compound; symmetry; system; method; remark; result; experimental value
monoclinic MoO6Si2; C2/c, no. 15; -; r2SCAN+U; -; magnetization M 0.2 Bohr magnetons per atom; -
monoclinic Ba2PSbZn(10-1) surface; P21/m, no. 11; Sb-terminated, with Ba beneath; r2SCAN+rVV10; -; Δz of surface Sb (positive away from the slab center) -0.37 Å; -
trigonal Mg2SSe; P3m1, no. 156; antisite selenium on the sulfur sublattice; r2SCAN with HSE06 band edges; Its formation energy is below zero at every Fermi level, so either the crystal takes up this defect in bulk, or a competing phase that would limit it isn't listed; "0–0 transition energy for electron capture starting from charge state +1 3.53 eV; relaxation energy E_rel (electron capture, initial charge +1) 1.39 eV; mean phonon energy Eph for capture of an electron by the +1 charge state 19 meV; lower bound on the HR factor for electron capture at charge +1 74.8; classical barrier for electron capture by multiphonon emission at a center of charge +1 0.82 eV; Eem (radiative e⁻ capture, initial charge +1) 2.14 eV"; -
Sc2(SO4)3; R-3c; neutral O vacancy, site 36f at 0.03 0.21 0.2, O-rich; DFT-r2SCAN; -; "formation energy of the unrelaxed defect 3.72 eV; total moment difference (final − initial) 0.0 μB"; -
orthorhombic O3Sr2Zn; Pnma, no. 62; vacancy on the strontium sublattice, 4c site (0.22, 0.25, 0.95), most favorable growth conditions for this defect; r2SCAN with HSE06 band edges; -; E_form (EF at midgap) 1.29 eV; -
monoclinic GeTe4Y4; C2/m, no. 12; antisite germanium on the tellurium sublattice, most favourable growth environment for this defect, position 4i, (x, y, z) = (0.19, 0, 0.8); r2SCAN+rVV10 with HSE06 band edges; further charges may be stable; "formation energy E_f of the defect with charge -1 for a Fermi level at the top of the valence band 1.91 eV; formation energy E_f of the defect with charge -2 for a Fermi level at the top of the valence band 2.20 eV"; -
4H-SiC; P63mc; interstitial H next to interstitial O; DFT-HSE06; shallow levels aren't counted; "most positive stable net charge 1 e; lower limit of the stable charge-state range -1 e"; -
monoclinic LaSe2; P21/c, no. 14; iodine-for-selenium substitution, site 4e, (x, y, z) = (0.5, 0.68, 0.38), μ limit with the lowest defect E_form; r2SCAN+rVV10 with HSE06 band edges; further charges may be stable; E_form (EF at midgap) 1.45 eV; -
tetragonal Pb3SnTe4(111) surface; P4/mmm, no. 123; terminated by a half layer of SnTe, with PbTe beneath, from the bulk band edges; DFT-HSE06; -; valence band maximum below the vacuum level 4.4 eV; -
monoclinic Sc2Se3; C2/m, no. 12; zinc-for-scandium substitution, 4g site at (0, 0.33, 0); r2SCAN with HSE06 band edges; -; "acceptor ionization energy (0/1-) 0.01 eV; (0/1-) charge transition level below the CBM 1.39 eV"; -
corundum (Al2O3); -; manganese-for-aluminum substitution; r2SCAN with HSE06 band edges; further charges may be stable; "(1+/0) charge transition level above the VBM 3.30 eV; donor ionization energy (1+/0) 4.80 eV; acceptor ionization energy (0/1-) 4.26 eV; (0/1-) charge transition level below the CBM 3.83 eV"; -
alpha-Ba2F8Zr(100) surface; -; Ba-terminated, with 2 F beneath; DFT-r2SCAN; -; E_surf 0.4 J/m2; -
alpha-PbO2-type GeO2; Pbcn; Cl on O's site; r2SCAN with HSE06 band edges; -; "(1+/0) charge transition level above the VBM 3.96 eV; donor ionization energy (1+/0) 0.02 eV"; -
cubic Cu6Se8SnW; F-43m, no. 216; nitrogen-for-selenium substitution, site 16e, (x, y, z) = (0.88, 0.88, 0.88), μ limit with the lowest defect E_form; r2SCAN with HSE06 band edges; -; "formation energy E_f of the defect with charge 0 for a Fermi level at the top of the valence band 2.41 eV; formation energy E_f of the defect with charge -1 for a Fermi level at the top of the valence band 2.55 eV"; -
AlN; -; beryllium–beryllium complex (Be_Al–Be_Al); DFT-HSE06; shallow levels aren't counted; lower limit of the stable charge-state range -2 e; -
monoclinic BaN2; C2/c, no. 15; -; DFT-r2SCAN; -; atomic volume 19 Å3/atom; volume 18.39 Å³/atom (295 K, diffraction)